Computed values

compound  symmetry  system  functional  result  expt.
WPdSi2  P4/mmm  -  LDA (VWN)  density of states N(E) averaged over approximately EF ± 0.2 eV 0.524 states/eV per atom; mean carrier speed at the Fermi energy 4.116 10⁵ m/s  -
hexagonal Au₂MgSc  P6₃/mmc, no. 194  -  DFT-LDA  density of states N(E) averaged over approximately EF ± 0.2 eV 0.637 states/eV per atom; ΔE relative to Fm3̄m 58.91 meV per atom  -
orthorhombic Mo₅Ta  Cmmm, no. 65  -  DFT-LDA  density of states N(E) averaged over approximately EF ± 0.2 eV 0.515 states/eV per atom  -
orthorhombic CdCu₂Ru₂Zn₃  Fmmm, no. 69  +1% biaxial strain parallel to (001)  DFT (PBEsol)  density of states N(E) averaged over approximately EF ± 0.2 eV 0.442 states/eV per atom; strain energy per atom 2.308 meV per atom; mean in-plane normal stress in the tension-positive convention 2.549 GPa  -
rhombohedral Au₃Pt₂  R3̄m, no. 166  -1% biaxial strain parallel to (0001)  hybrid DFT (HSE06)  density of states N(E) averaged over approximately EF ± 0.2 eV 0.341 states/eV per atom; strain energy per atom 3.556 meV per atom; mean in-plane normal stress in the tension-positive convention -3.437 GPa  -
full-Heusler AlCo₂Fe  -  -2% biaxial strain parallel to (001)  DFT (PBEsol)  density of states N(E) averaged over approximately EF ± 0.2 eV 0.307 states/eV per atom; mean carrier speed at the Fermi energy 5.490 10⁵ m/s; spin polarisation of the electronic states near the Fermi level 40.00 %; highest spin magnetic moment among all atomic sites 2.709 Bohr magnetons; strain energy per atom 7.478 meV per atom; mean in-plane normal stress in the tension-positive convention -5.503 GPa  CoFe0.5Al0.5 (Pm-3m): ordered moment = 2.68 μB (film, 10 nm, for Fe, 300 K, XMCD sum rules)
SrPtCuZn  R3m  -  SG4  density of states N(E) averaged over approximately EF ± 0.2 eV 0.391 states/eV per atom; mean carrier speed at the Fermi energy 6.126 10⁵ m/s  -
tetragonal tetrapalladium sulfide  P4̄2₁c, no. 114  +1% uniaxial strain parallel to [110]  DFT (r2SCAN)  density of states N(E) averaged over approximately EF ± 0.2 eV 0.504 states/eV per atom; strain energy per atom 0.541 meV per atom; σ (uniaxial, tension positive) 1.151 GPa  -
tetragonal Al₂CuV  P4/mmm, no. 123  in the VPtAl₂ lattice  DFT-LDA  density of states N(E) averaged over approximately EF ± 0.2 eV 0.466 states/eV per atom; mean carrier speed at the Fermi energy 3.573 10⁵ m/s  -
monoclinic Se₄VZr  C2/m, no. 12  -  DFT (r2SCAN)  density of states N(E) averaged over approximately EF ± 0.2 eV 0.344 states/eV per atom; spin polarisation of the electronic states near the Fermi level 63.03 %; highest spin magnetic moment among all atomic sites 1.452 Bohr magnetons  -
tetragonal Au₃Si  I4/mcm, no. 140  in the Ir₃Si lattice  hybrid DFT (HSE06)  density of states N(E) averaged over approximately EF ± 0.2 eV 0.268 states/eV per atom  -
Hf3ZrCN3  Pm-3m  -  DFT-LDA  density of states N(E) averaged over approximately EF ± 0.2 eV 0.270 states/eV per atom; Hill-averaged shear modulus GH 191.7 GPa; Hill-averaged Young's modulus 472.4 GPa; C11 638.1 GPa; C12 121.9 GPa; C44 156.8 GPa  -